PbGe₄ (space group R3̄m), lattice parameters set to SnGe₄ values by HSE06 => computed energy band gap 0.00 eV
HfNi7 (space group P-6m2) by PBEsol => density of states N(E) averaged over approximately EF ± 0.2 eV 1.537 states/eV per atom, spin polarisation near the Fermi level -45.12 %, G_Hill 72.01 GPa, Young's modulus (Voigt–Reuss–Hill average) 193.8 GPa, stiffness matrix element C11 305.0 GPa, stiffness matrix element C12 169.3 GPa
NbMoN₂ (space group R3̄m), pressure: 6 GPa by r2SCAN+rVV10 => density of states N(E) averaged over approximately EF ± 0.2 eV 0.654 states/eV per atom, average Fermi velocity 5.370 10⁵ m/s
KGeP (space group R3m) by TPSS => hole conductivity effective mass (directional harmonic mean) 0.397 m0
Fr₃CsBrCl₃ (space group Amm2) by mBEEF => atomic volume 47.4 Å^3/atom
NbCu₃ (space group Fm3̄m) by WC => density of states N(E) averaged over approximately EF ± 0.2 eV 0.385 states/eV per atom, average Fermi velocity 3.994 10⁵ m/s
AgAlS₂ (space group P3m1), +4.5% [11̄00]/[0001] shear strain by r2SCAN => conduction-band effective mass 0.22 m0
AgAl₂AsSe₂ (space group I4̄m2) by PET-OMat-S (machine-learned potential) => G_Hill 23.49 GPa, Young's modulus (Voigt–Reuss–Hill average) 61.72 GPa, stiffness matrix element C11 95.32 GPa, stiffness matrix element C12 24.32 GPa, stiffness matrix element C13 44.56 GPa, stiffness matrix element C33 79.81 GPa
NaSrSnNbO₆ (space group F4̄3m) by HSE06 => computed energy band gap 5.12 eV
CuIn₂AsSe₂ (space group I4̄m2) by LDA => G_Hill 24.86 GPa, Young's modulus (Voigt–Reuss–Hill average) 66.12 GPa, stiffness matrix element C11 106.8 GPa, stiffness matrix element C12 34.65 GPa, stiffness matrix element C13 53.97 GPa, stiffness matrix element C33 83.79 GPa
C₁₀H₁₀Au₂Cl₂N₂S₂ (space group P1̄) by rVV10 => lowest Γ-point phonon frequency excluding acoustic modes (imaginary reported as negative) 23.88 cm-1
Cd₃PbTe₄ (space group Pm3̄m), lattice parameters set to Hg₃PbTe₄ values by r2SCAN => mean nearest-neighbour distance 3.107 angstrom, average distance from the Cd site to its 6 nearest neighbors 3.107 angstrom
Fe₂AgGa₃ (space group P4/mmm), collinear AFM, moments changing sign from one (100) plane to the next by EV93 => magnetization M 0.00 Bohr magnetons per atom
ScPO₄ (space group P6₂22) by DD-RSH-CAM => computed energy band gap 9.53 eV [measured: ScPO4 (I41/amd): optical gap = 7.0 eV (single crystal, excitonic)]
alpha-Y₂Si₂O₇, uniaxial strain ∥ [001]: +0.5% by r2SCAN => cell length a 6.594 angstrom, lattice parameter b 6.633 angstrom, c lattice constant 12.09 angstrom, theoretical density 4.361 g/cc, mean nearest-neighbour distance 1.733 angstrom, minimum first-shell coordination distance d_min of Y 2.189 angstrom [measured: Y2Si2O7 (P-1): a = 6.586, b = 6.629, c = 12.027 Å (X-ray powder diffraction, on the paper's own axes); unstrained Y2Si2O7 (α, P-1): density = 4.18 g/cm³ (theoretical (X-ray) density)]
Ag₂HgGeSSe₃ (space group Cm) by PBEsol => atomic volume 25.0 Å^3/atom